Formula & Space group & Theory & Remark & E_f [eV/atom] & measured \\
\hline
Ba2BO3Br & P-3m1 & PBEsol & - & -2.81 & - \\
wolframite-type InO4V & No. 13 & r2SCAN & - & -2.26 & - \\
Ba3PCl3 & Pm-3m & r2SCAN & - & -2.34 & - \\
Ti3PtS3Se5 & P3m1 & HSE06 & doubtful: it includes the strain energy of another functional's geometry & -1.12 & - \\
Ta3V2 & No. 166 & HSE06 & - & 0.01 & - \\
LaLu3S4F4 & Imm2 & r2SCAN+D3(BJ)-ATM & - & -3.27 & - \\
AlGa2 & No. 227 & HSE06 & doubtful: it includes the strain energy of another functional's geometry & 0.21 & - \\
CO4Si & No. 1 & HSE06 & doubtful: it includes the strain energy of another functional's geometry & -1.86 & - \\
AlBaCuSi2 & No. 119 & r2SCAN+SOC & - & -0.32 & - \\
GaInNSb & No. 160 & r2SCAN & - & 0.08 & - \\
FrInS2 & No. 15 & PET-MAD-S 1.6+D3(BJ) (machine-learned potential) & - & -1.17 & - \\
Ba3S4Sr & No. 123 & revTPSS & doubtful: it includes the strain energy of another functional's geometry & -2.21 & - \\
PbS5Sr4 & No. 139 & r2SCAN & - & -2.13 & - \\
rhombohedral KNbO3 & - & SevenNet-l3i5 (machine-learned potential) & - & -2.45 & KNbO3 (orthorhombic perovskite, Amm2): formation enthalpy -1336 kJ/mol (powder, 298 K, oxide melt solution calorimetry with thermochemical cycle) \\
Al3V2Zn3 & No. 21 & HSE06 & doubtful & -0.19 & - \\
AlBa2O6Ta & No. 123 & PBEsol & - & -3.11 & - \\
Mo2NbSi2 & No. 127 & SevenNet-l3i5 (machine-learned potential) & - & -0.40 & - \\
C4Nb2VW & No. 156 & r2SCAN-L & doubtful: it includes the strain energy of another functional's geometry & -0.20 & - \\
AlCo4GaGeIn & No. 25 & PET-OMat-S (machine-learned potential) & - & -0.16 & - \\
CdCl6GeK2 & No. 146 & PET-OMat-S (machine-learned potential) & - & -1.52 & - \\
Al3CuSn2Zr3 & No. 189 & r2SCAN+SOC & doubtful: it includes the strain energy of another functional's geometry & -0.47 & - \\
Ag2Au2In & No. 12 & HSE06 & - & -0.13 & - \\
BeHgMgSe3 & Imm2 & PET-OMat-S (machine-learned potential) & - & -0.67 & - \\
Al3CoLa3Si2 & No. 189 & PBEsol & - & -0.60 & - \\